With LDA, we obtain for Sc2Se2Te in Immm (remark: without LO-TO splitting) a highest optical phonon frequency at Γ of 259 cm-1. With PET-OMat-S (machine-learned potential), we obtain for ZnMgSSe in Pmm2 a formation energy per atom of -1.03 eV atom⁻¹. With r2SCAN+rVV10, we obtain for MnTi3Ta2 in R-3m a volume of 15.8 Å³/atom. Calculations on PbGe3Si2N8 in R3m with PBEsol yield a calculated min. direct gap of 1.649 eV. Calculations on 4H-Ag in P63/mmc (uniaxially strained by +2.4% along [11-20], zero transverse strain) with HSE06 yield a lowest zone-centre optic mode frequency (negative when imaginary) of 42.13 cm-1. Calculations on Au3Ru in Cmmm (at the lattice parameters of RuRh3) with PET-MAD-S 1.6 (machine-learned potential) (remark: without LO-TO splitting) yield a highest optical phonon frequency at Γ of 297 cm-1. Calculations on GaAlB2Sb4 in Pmm2 (+2% biaxial strain in the (001) plane) with PBEsol yield a lowest zone-centre optic mode frequency (negative when imaginary) of 64.80 cm-1. Calculations on Zn4SeTe3 in Pmm2 with N12 (remark: doubtful) yield a static εr of 11.2. With HISS+SOC, we obtain for Ca2Pd3Sb in R-3m a calculated band gap Eg of 0.00 eV. With PET-OMat-S (machine-learned potential), we obtain for Sr2BaCaMg2P2As2 in Cm a θD from elastic constants of 278.8 K. Calculations on CaZn3W4O16 in P2 with r2SCAN (remark: doubtful: two programs disagree under PBEsol) yield an average electron effective mass of 2.15 m₀. With HISS, we obtain for ScKS2 in P-3m1 a calculated min. direct gap of 3.952 eV, a hole conductivity effective mass (directional harmonic mean) of 0.506 m₀, a modulus of rigidity (Hill average) of 32.60 GPa, an aggregate Young's modulus Y (VRH) of 81.36 GPa, an elastic stiffness coefficient c11 of 108.3 GPa and an elastic stiffness coefficient c12 of 34.07 GPa. With HSE06, we obtain for MoNa2OBr5 in I4mm (remark: not the ground state) a formation energy per atom of -1.28 eV atom⁻¹. With LDA, we obtain for Ge a calculated min. direct gap of 0.301 eV. With vdW-DF-cx, we obtain for AgAu2Cu5 in Cmmm an average DOS within approximately ±0.4 eV of the Fermi level of 0.278 states/eV per atom. With r2SCAN, we obtain for KCsH2I4 in I422 (at the lattice parameters of CsRbH2I4) a lowest zone-centre optic mode frequency (negative when imaginary) of 15.63 cm-1, a one-third of the trace of the high-frequency dielectric tensor of 3.083, a n_avg (long-wavelength limit, mean over directions) of 1.756 and a Δn (ne − no) of -0.233. With r2SCAN, we obtain for Cd3Mg2S3Te2 in R3m (uniaxial strain ∥ [11-20]: -0.8%) a strain energy Es of 0.265 meV per atom and a σ_uniaxial (tensile > 0) of -0.379 GPa. Calculations on NbTaTi2C4 in Pmm2 with WC yield an average DOS within approximately ±0.2 eV of the Fermi level of 0.300 states/eV per atom. With r2SCAN, we obtain for NbW2Ta in Pm a formation energy per atom of -0.05 eV atom⁻¹. With PBEsol, we obtain for AlHf4PC2 in P-6m2 a volume of 15.6 Å³/atom. With HISS, we obtain for NbBe5O6 in C2/m a volume of 7.9 Å³/atom. With HSE06+D3, we obtain for 3R-MoS2 in R3m (applied [1-100]–[0001] shear of +2.4%) a calculated min. direct gap of 2.283 eV, a strain energy Es of 0.469 meV per atom and a shear stress τ of 0.356 GPa. With r2SCAN, we obtain for GaLiO2 in I-42d (remark: without LO-TO splitting) a highest optical phonon frequency at Γ of 708 cm-1. With SCAN+rVV10, we obtain for Pd3PtW2 in Pmm2 a formation energy per atom of -0.18 eV atom⁻¹. With PBEsol, we obtain for Zn5Si in P-62m (at the lattice parameters of Cu5Si) a mean nearest-neighbour (NN) spacing of 2.523 angstrom and a mean distance between the zinc site and the 12 closest atoms of 2.527 angstrom. With r2SCAN, we obtain for W2BiCuO8 in P1 ((001) biaxial strain, ε = +1%) a lowest zone-centre optic mode frequency (negative when imaginary) of 44.93 cm-1, a one-third of the trace of the high-frequency dielectric tensor of 5.972 and a n_avg (long-wavelength limit, mean over directions) of 2.444. With HSE06, we obtain for CuBa in P63/mmc a calculated band gap Eg of 0.00 eV. In experiments on TeO2 (P41212) at ambient pressure, the volume is 14.66 Å³/atom (diffraction). With rMS-RPBEl, we obtain for TeO2 in Fdd2 (at 5 GPa) a volume of 15.0 Å³/atom. With MACE-MPA-0 (machine-learned potential), we obtain for CuIr2Mo in I4/mmm a modulus of rigidity (Hill average) of 124.6 GPa, an aggregate Young's modulus Y (VRH) of 325.7 GPa, an elastic stiffness coefficient c11 of 396.3 GPa, an elastic stiffness coefficient c12 of 228.5 GPa, an elastic stiffness coefficient c13 of 225.4 GPa and an elastic stiffness coefficient c33 of 376.8 GPa. With HSE06+D3(BJ), we obtain for NiTe in R-3m (uniaxial strain ∥ [1-100]: +2%) a calculated band gap Eg of 0.00 eV. With vdW-DF2, we obtain for AlInSSe in Pm a formation energy per atom of -0.79 eV atom⁻¹. Calculations on CuLaBaO4 in I4mm ((001) biaxial strain, ε = +1%) with PBEsol+DMFT yield a max. long-lived d moment (PM state) of 0.166 Bohr magnetons, a maximum instantaneous local moment of a d shell of 0.939 Bohr magnetons and a QP mass enhancement of 1.373.